Simulation summary

Task: estimate the HSE06@PBE result for beta-BiI (+2.4% biaxial strain parallel to (100)).
Answer: calculated smallest direct gap 0.865 eV
When BiI (C2/m) is measured, the band gap is 0.12 eV (at 316 K, by angle-resolved photoemission, on a single crystal).

Q: What does GFN1-xTB (tight binding) give for B₄N₃P (space group Amm2) (remark: without LO-TO splitting)?
A: The highest zone-center phonon frequency is 1067 cm⁻¹.